At the PBEsol+D3(BJ) level, trigonal Ba2SbI [P3m1, No. 156] shows an atomic volume of 48 Å^3/atom. At the CHGNet 0.3.0 (machine-learned potential) level, Ga2AlP3 [P3m1] (+1% biaxial strain in the (0001) plane) shows an atomic volume of 21 Å^3/atom. According to GGA-PBEsol, cubic KYSn2O6 [Fm-3m, No. 225] has a B0 of 168 GPa. According to PBE+D3(BJ), hexagonal SnSTe [P-6m2, No. 187] has a formation enthalpy of -0.1 eV/atom. At the PW91 level, monoclinic Ge2SSe [Cc, No. 9] shows a hole effective mass mh* harmonically averaged over directions of 0.425 m_0. At the GGA-PBEsol level, tetragonal PbZnSiSe4 [I-4, No. 82] shows a calculated minimum direct energy gap of 1.417 eV. According to HSE06@PBE, rhombohedral Li2Sr6SbAsO12 [R-3, No. 148] (+1.6% biaxial strain in the (11-20) plane, other dimensions held) has a calculated minimum direct energy gap of 4.964 eV. At the DFT-LDA level, Mg3Pb5Se2Te6 [Cm] shows a D_calc of 6.617 g cm⁻³, a ⟨dNN⟩ of 2.862 Å, a lattice constant a of 7.507 Å, a unit cell dimension b of 4.347 Å, a length of lattice vector c of 31.38 Å and a lattice angle β of the conventional cell of 94.87 degrees. At the PBE+D3(BJ) level, trigonal MoWS3Te [P3m1, No. 156] shows a formation enthalpy of -0.7 eV/atom. According to GGA-PBEsol, a 2D sheet of bismuth(III) telluride (+1% uniaxial strain along a shortest lattice vector) has a valence band maximum below the vacuum level of 5.4 eV. At the r²SCAN level, Cu2FeGeS4 [I-42m] shows a maximum site-projected spin moment of 3.244 μ_B. As measured, Cu2FeGeS4 (I-42m) has an ordered moment of 3.5 μB (for Fe, give or take 0.3, at 4.2 K, by neutron diffraction, on a powder). At the GGA-PBEsol level, Be3B2O6 [P42/mnm] (-2% uniaxial strain along [100]) shows a length of lattice vector c of 8.085 Å, a D_calc of 3.183 g cm⁻³, a ⟨dNN⟩ of 1.531 Å, a d_min(O–first shell) of 1.455 Å, a maximum first-shell O–neighbour separation r_max of 1.475 Å and a mean transverse strain ε_trans of 0.657 %. At the DFT-LDA level, cubic magnesium metal [Fm-3m, No. 225] shows a B0 of 39 GPa. In experiments on Mg (hcp, P63/mmc), the bulk modulus is 35 GPa (298 K). According to SevenNet-l3i5+D3(BJ) (machine-learned potential), trigonal Cd3MgSe2Te2 [P3m1, No. 156] has a formation enthalpy of -0.6 eV/atom. According to MACE-MPA-0 (machine-learned potential), orthorhombic Sn2GeSi [Pmm2, No. 25] (-0.5% uniaxial strain along [001]) has an atomic volume of 28 Å^3/atom. At the GGA-PBE level, SrCaAl2O6 [P4/mmm] (at 6 GPa) shows a dilatation ΔV/V of -3.541 %. According to GGA-PBEsol, Sr2HfTiO6 [I4/m] has a formation enthalpy of -3.4 eV/atom. At the MACE-MPA-0 (machine-learned potential) level, monoclinic In3GaAl2N6 [Cm, No. 8] (+2.4% biaxial strain in the (001) plane) shows an atomic volume of 14 Å^3/atom. At the GGA-PBE level, cubic ZrOTe [F-43m, No. 216] shows an atomic volume of 22 Å^3/atom. At the GGA-PBEsol level, cubic RbSrLaWO6 [F-43m, No. 216] shows a formation enthalpy of -2.8 eV/atom. At the SevenNet-l3i5 (machine-learned potential) level, monoclinic InGa2AlO6 [Cm, No. 8] (+1% biaxial strain in the (100) plane) shows an E_strained − E_unstrained of 1.717 meV/atom and an average in-plane stress (σxx + σyy)/2 (tensile > 0) of 2.358 GPa. At the GW (G₀W₀@PBE) level, trigonal lanthanum scandate [P3m1, No. 156] shows a calculated minimum direct energy gap of 5.635 eV. In the lab, LaScO3 (Pnma) shows a band gap of 6.0 eV (onset of optical conductivity). At the GGA-PBE level, cubic cesium hexafluorogermanate [Fm-3m, No. 225] (remark: without LO-TO splitting) shows a highest-frequency Γ mode without LO–TO splitting of 550 cm⁻¹. Measurements on Cs2GeF6 (Fm-3m) find a highest zone-centre phonon of 614 cm⁻¹ (powder, Raman). At the HSE06@PBE level, rhombohedral GaAlN2 [R3m, No. 160] shows a calculated bandgap of 4.0 eV.